Calculated properties

trigonal Ge5Si3 (P3m1), neutral vacant Si site (VSi) (site 3 of 3), supercell of 32 atoms, under silicon-rich conditions by PBE => E_f 2.1 eV
MoSe2 (P21/m), sheet, 2 layers by vdW-DF (remark: doubtful: the result may have an error that comes from the set-up or the analysis) => electron work function 5.2 eV [experiment: MoSe2 (hexagonal monolayer, P63/mmc): work function 4.27 eV (monolayer, 300 K, UPS secondary electron onset)]
Ga2AlP3 (Cm), Se substituting for P (next to 1 Al and 3 Ga), 1 in 15 by PBE => substitutional energy 0.8 eV
cubic CaPt3O4 (Pm-3n) by r2SCAN => density of states within about 0.4 eV of the Fermi energy 0.187 states/eV per atom
monoclinic ZnGeN2 (zinc germanium dinitride) (P21/c), (0 1 0)-oriented surface, 15.9 Å thick by PBEsol => mean nearest-neighbour distance 1.873 Å, film thickness (nucleus to nucleus) 14.46 Å, minimum interatomic distance 1.743 Å
orthorhombic Li2Mg (Cmcm), (1 0 0)-oriented surface, 4.9 Å thick by PET-MAD-S 1.6 (machine-learned potential) => surface energy 0.5 J/m^2
hexagonal Mg2Cl3Br (P-6m2) by PBEsol => unit-cell parameter a 4.324 Å, lattice parameter c 9.826 Å, crystal density 2.452 g/cc, mean nearest-neighbour distance 2.443 Å, minimum interatomic distance 2.377 Å
L10 NiFe, (1 0 1)-oriented surface, 12.1 Å thick by PBEsol => surface energy 2.5 J/m^2